DFT results

Experiment gives CuNdO2 (R-3m) an optical gap of 3.14 eV (powder). Within DFT (r2SCAN), CuNdO₂ in R-3m (remark: 4f levels left out) is found to have a calculated band-gap energy of 2.7 eV.
Within hybrid DFT (HSE06), TaAg₃Te₄ in P-43m is found to have a calculated band-gap energy of 1.9 eV.
Within hybrid DFT (HSE06), PbFCl-type CaHBr is found to have a calculated band-gap energy of 5.4 eV.
When Sn (Fd-3m) is measured, the band gap is 0 eV (at an unstated temperature). Within DFT-PBE, simple hexagonal Sn (spin-unpolarized) is found to have a calculated band-gap energy of 0.0 eV.
TlOCl in Pmmn was studied in HSE06+D3, where its calculated band-gap energy equals 1.9 eV.
Within hybrid DFT (HSE06), NbAlCa₂O₆ in R-3 is found to have a calculated band-gap energy of 5.0 eV.
In the lab, WPbO4 (I41/a) shows an optical gap of 3.8 eV (Urbach fit of room-temperature absorption edge). Within HSE06+D3, scheelite-type WPbO₄ in I4₁/a is found to have a calculated band-gap energy of 4.4 eV.
In experiments on Ta2Si (I4/mcm), the band gap is 0 eV (metallic, no gap). Within DFT (r2SCAN), Ta₂Si in I4/mcm is found to have a calculated band-gap energy of 0.0 eV.
In the lab, MoNa2O4 (Fd-3m) shows an optical gap of 4.57 eV (absorption edge from [F(R)hv]^2 plot, UV-Vis diffuse reflectance). γ-MoNa₂O₄ was studied in an optimally tuned hybrid with spin-orbit coupling, where its calculated band-gap energy equals 7.2 eV.
Within hybrid DFT (HSE06), LuOF in R-3m is found to have a calculated band-gap energy of 6.9 eV.
TmCsS₂ in P6₃/mmc was studied in r2SCAN+rVV10 (remark: 4f levels left out), where its calculated band-gap energy equals 2.5 eV.
In the lab, BiTeI (P3m1) shows an optical gap of 0.45 eV (295 K, indirect edge, includes energy of participating phonon, absorption edge). Within hybrid DFT (HSE06), BiTeI in P3m1 is found to have a calculated band-gap energy of 1.7 eV.
AlTl₃F₆ in C2/m was studied in r2SCAN+rVV10, where its calculated band-gap energy equals 4.0 eV.
ZrPbBa₂O₆ in Fm-3m was studied in hybrid DFT (HSE06), where its calculated band-gap energy equals 3.8 eV.
Hg2GaTaO6 in R-3 was studied in hybrid DFT (HSE06), where its calculated band-gap energy equals 2.6 eV.
lakargiite (ZrCaO₃) was studied in GW (G0W0@r2SCAN), where its calculated band-gap energy equals 6.3 eV.
Within rev-vdW-DF2, Sn2SeS in P21/m is found to have a calculated band-gap energy of 0.6 eV.
Sn₂Al₂Ba in I4/mmm was studied in DFT (r2SCAN), where its calculated band-gap energy equals 0.0 eV.
MgSrS₂ in R-3m was studied in GW (G0W0@r2SCAN), where its calculated band-gap energy equals 4.4 eV.
Within DFT-PBE, Cu₄NaS₄ in P-3m1 is found to have a calculated band-gap energy of 0.0 eV.
Ta₃N₄H in R-3m was studied in hybrid DFT (HSE06), where its calculated band-gap energy equals 0.0 eV.
Within hybrid DFT (HSE06), PbSrTeO₆ in P312 is found to have a calculated band-gap energy of 3.4 eV.
In experiments on Sc2ZnS4 (Fd-3m), the band gap is 2.07 eV (powder, diffuse reflectance). Sc₂ZnS₄ in Fd-3m was studied in DD-RSH-CAM with spin-orbit coupling, where its calculated band-gap energy equals 2.0 eV.
Mo₉Ge in P4/nmm was studied in DFT (r2SCAN), where its calculated band-gap energy equals 0.0 eV.
ZnO₂H₂ in P-3m1 was studied in hybrid DFT (HSE06), where its calculated band-gap energy equals 4.6 eV.
Ta₃ErS₆ in P6₃22 was studied in hybrid DFT (HSE06) (remark: 4f levels left out), where its calculated band-gap energy equals 0.9 eV.
Al₂ScYO₆ in P2₁/m was studied in DFT (r2SCAN), where its calculated band-gap energy equals 5.3 eV.
Within an optimally tuned hybrid, Er2(C2O4)(HPO3)2·4H2O in P-1 (remark: 4f levels left out) is found to have a calculated band-gap energy of 8.0 eV.
CuTlS in P4/nmm was studied in hybrid DFT (HSE06), where its calculated band-gap energy equals 0.7 eV.
Within hybrid DFT (HSE06), CeCu2O3 in P63cm is found to have a calculated band-gap energy of 2.2 eV.
ZrZn2Al in P4/mmm was studied in DFT (r2SCAN), where its calculated band-gap energy equals 0.0 eV.
As measured, TaLi3O4 (alloy, Fm-3m) has a band gap of 4.65 eV. Within hybrid DFT (HSE06), TaLi₃O₄ in C2/m is found to have a calculated band-gap energy of 5.2 eV.